Calculated properties

Crystal  Symmetry  System  Method  Volume [Å³/atom]  experiment
orthorhombic CuIrNi$_{2}$Al$_{4}$  Pmm2  -  MS2  12.4  -
orthorhombic Li$_{2}$BaGeSe$_{2}$S$_{2}$  Fmm2  -  PET-OMAD-S (machine-learned potential)  23.4  -
Na2TeO4  I-42m  -  PBEsol  19.3  Na2TeO4 (Pbcn): volume 13.22 Å³/atom (diffraction)
monoclinic SrPbO$_{3}$  C2/m  -  r2SCAN  16.5  SrPbO3 (Pnma): volume 14.54 Å³/atom (diffraction)
cubic BaMoO$_{3}$  -  -  PET-OMat-S (machine-learned potential)  14.2  -
YbWF6  Fm-3m  -  SevenNet-0 (machine-learned potential)  19.3  -
monoclinic KSbO$_{2}$  C2/c  -  PBEsol  18.4  -
cubic TiV$_{4}$W  F-43m  -  HSE06  14.1  -
cubic Cs$_{2}$S  Fm-3m  -  GAM  48.1  Cs2S (Pnma): volume 39.93 Å³/atom (diffraction)
Ca2OPo  P4/nmm  -  LDA  22.3  -
hexagonal Mn$_{3}$Pb  P6$_{3}$/mmc  -  HSE12s  21.4  -
tetragonal WPd$_{3}$  I4/mmm  external pressure of 2.5 GPa  EAM (force field)  15.5  -
cubic ScCo$_{2}$Pb  Fm-3m  -  PBEsol  15.0  -
orthorhombic ordered Rb$_{0.75}$Na$_{0.25}$I  Cmmm  -  PET-OMat-S (machine-learned potential)  48.1  -
chalcopyrite CuGaS$_{2}$  -  -  LDA  17.7  volume 18.75 Å³/atom (diffraction)
orthorhombic Ca$_{2}$GaSi$_{3}$  Pmm2  -  PBEsol  20.2  -